crystal & symmetry & system & method & remark & result & lab value \\
\hline
Hf$_6$Ir$_5$Rh & P$\bar{1}$ & - & MS-B86bl & - & D(E) averaged from about 0.4 eV below to about 0.4 eV above E$_F$ 0.461 states/eV per atom & - \\
HfSeTe & F$\bar{4}$3m & (100) face, 9.7 Å film & HISS & - & electron affinity χ 4.92 eV & - \\
Mn$_2$FeB$_2$ & P4/mbm & - & HSE & - & D(E) averaged from about 0.2 eV below to about 0.2 eV above E$_F$ 0.374 states/eV per atom; spin polarization near E$_F$ 24.02 %; largest atomic spin magnetic moment 2.795 μ_B & - \\
Ba3SrMg2S4Br4 & Amm2 & - & AM05 & - & conduction-band effective mass 0.57 m₀ & - \\
HfSn2GeO8 & Cmmm & (010) surface, 10.0 Å film & HSE & - & theoretical E$_{gap}$ 3.10 eV & - \\
La$_3$AlO & Pm$\bar{3}$m & neutral Al on the La site (AlLa), 40-atom cell, from the pure elements & r²SCAN & doubtful & defect formation energy 2.00 eV & - \\
Co$_2$Pt$_3$ & I4/mmm & (110) face, 7.6 Å film & MEAM (force field) & - & surface energy per unit area 2.33 J/m2 & - \\
CaAl$_2$O$_4$ (calcium monoaluminate) & P2$_1$/m & (010) face, 9.4 Å film & revTPSS & - & ionization potential 5.34 eV & - \\
Ba$_2$In$_2$O$_5$ (barium indium oxide) & Ima2 & Cd dopant on an In site (CdIn) (6-fold site), 1 in 8 & PET-OMat-S (machine-learned potential) & - & energy of substitution 2.11 eV & - \\
Po3Se & Im-3m & - & r²SCAN & - & theoretical E$_{gap}$ 0.00 eV & - \\
CaAu$_3$Zn$_3$ & - & (0001) surface slab, about 10 Å thick (on the ordered crystal's own axes), with Sr for the outermost Ca & GGA-PBEsol & - & mean NN distance 2.604 Å; geometric thickness (center to center of the outermost atoms) 9.727 Å; nearest-neighbour distance from a substitution site to the rest of the slab 2.989 Å & - \\
Hf$_2$TiInN & P4/mmm & neutral Hf on the Ti site (HfTi), 30-atom cell, from the pure elements & r²SCAN & - & defect formation energy 0.59 eV & - \\
Ta$_5$Nb$_4$Pd & P4/mmm & (110) face, 9.3 Å film & optPBE-vdW & - & work function 4.74 eV & - \\
Pd7B3 & P63mc & - & r²SCAN & - & D(E) averaged from about 0.4 eV below to about 0.4 eV above E$_F$ 0.324 states/eV per atom & - \\
TiAu2Zn2 & Cmcm & (001) surface, 4.3 Å film & BEEF-vdW & - & theoretical E$_{gap}$ 0.00 eV & - \\
SnGe$_{12}$Si & R3m & neutral Ge monovacancy (VGe) (site 9 of 12), 42-atom cell & r²SCAN & - & mean outward relaxation of the nearest neighbours around the defect -0.314 Å; largest displacement of a host atom 0.356 Å & - \\
Al$_4$Te$_5$S & Cm & - & r²SCAN & - & ΔE$_f$ -0.66 eV/atom & - \\
SrZnBiSb & C2/m & neutral Sr vacancy, 32-atom cell, from the pure elements & GGA-PBEsol & doubtful & defect formation energy 3.07 eV & - \\
MgSc2Ni & P4/mmm & Zn substituting for Mg, 1 in 8 & r2SCAN+SOC & doubtful: it includes the strain energy of another functional's geometry & energy of substitution -0.30 eV & - \\
HfTiS$_4$ & C2/m & freestanding sheet, 4 layers & r2SCAN+rVV10 & - & electron affinity χ 5.79 eV & - \\
ZnSiO3 & Pnma & neutral Si vacancy, 40-atom cell & r²SCAN & doubtful: the cells may differ in a second way, such as a distortion that only some of them made, so their differences needn't come from the stated change & largest displacement of a host atom 0.717 Å & - \\
SrRuOsO$_6$ & P312 & (11$\bar{2}$0) face, 5.3 Å film & GGA-PBEsol & doubtful & largest atomic spin magnetic moment 0.001 μ_B & - \\
RbMnO4 & Pnma & - & GGA-PBEsol & - & volume per atom 17.1 Å³/atom & volume = 17.42 Å³/atom (diffraction) \\
Rb$_2$GeClBr$_3$ & Immm & - & PBEsol+D3(BJ) & - & conduction-band effective mass 0.14 m₀ & - \\